Formula & Space group & System & Method & Remark & Highest phonon wavenumber at q = 0 (without LO–TO splitting) [cm^-1] & observed \\
\hline
Ag2BiGaSe4 & #82 & - & MACE-MPA-0 (machine-learned potential) & without LO-TO splitting & 185 & - \\
CdZn2HgSeTe3 & Cm & -1% biaxial strain in the (001) plane & PET-OMAD-S+D3(BJ) (machine-learned potential) & without LO-TO splitting & 208 & - \\
orthorhombic copper monotelluride & - & - & rVV10 & without LO-TO splitting & 194 & - \\
spinel CdIn2O4 & Fd-3m & -1% uniaxial strain along [001] & r2SCAN & without LO-TO splitting & 603 & - \\
ZrNbP & #139 & - & HSE06 & without LO-TO splitting & 340 & - \\
Zr2VB4 & #71 & +2.4% biaxial strain in the (001) plane, other dimensions held & PBEsol & without LO-TO splitting & 854 & - \\
CsCuC2 & P42/mmc & +0.75% uniaxial strain along [110] & r2SCAN & without LO-TO splitting & 1983 & unstrained CsCuC2 (P42/mmc): highest zone-centre phonon 1945 cm⁻¹ (powder, Raman) \\
Na3TeO4Cl & #215 & - & MACE-MPA-0 (machine-learned potential) & without LO-TO splitting & 725 & - \\
omega-Fe & P6/mmm & - & HSE06 & without LO-TO splitting & 244 & - \\
CrMoSi4C6 & #156 & - & PET-OMat-S (machine-learned potential) & without LO-TO splitting & 789 & - \\
ZnGaSbTe & #160 & - & r2SCAN & without LO-TO splitting & 224 & - \\
Sn2GeSi9 & #156 & - & PBEsol & without LO-TO splitting & 468 & - \\
Rb2VI3F & #71 & - & PBEsol & without LO-TO splitting & 304 & - \\
YRh2Sn & I4/mmm & - & HSE06 & without LO-TO splitting & 214 & - \\
MnIr2 & Cmmm & - & SevenNet-l3i5 (machine-learned potential) & without LO-TO splitting & 268 & - \\
Ti3NbAl4 & Pm & - & MACE-MPA-0 (machine-learned potential) & without LO-TO splitting & 292 & - \\
Zn2HgSe2Te & #8 & - & PBEsol & doubtful: it relaxed to a cell whose proportions differ from the given one's by over 8%; without LO-TO splitting & 209 & - \\
BaGeF4 & #38 & - & PBEsol & without LO-TO splitting & 385 & - \\
zinc blende cadmium telluride & #216 & +1.5% uniaxial strain along [110] & PBEsol & without LO-TO splitting & 141 & unstrained CdTe (F-43m): highest zone-centre phonon 141 cm⁻¹ (Raman scattering) \\
Na2BaSrP2 & P-4m2 & - & r2SCAN+D3(BJ) & without LO-TO splitting & 233 & - \\
Mg2YCo2 & I4/mmm & - & HSE06 & without LO-TO splitting & 316 & - \\
TiNbGaC & #164 & - & PBEsol & without LO-TO splitting & 675 & - \\
Cd3STe2 & #44 & - & HSE06 & without LO-TO splitting & 260 & - \\
CaSnF6 & #225 & - & PBEsol & without LO-TO splitting & 612 & - \\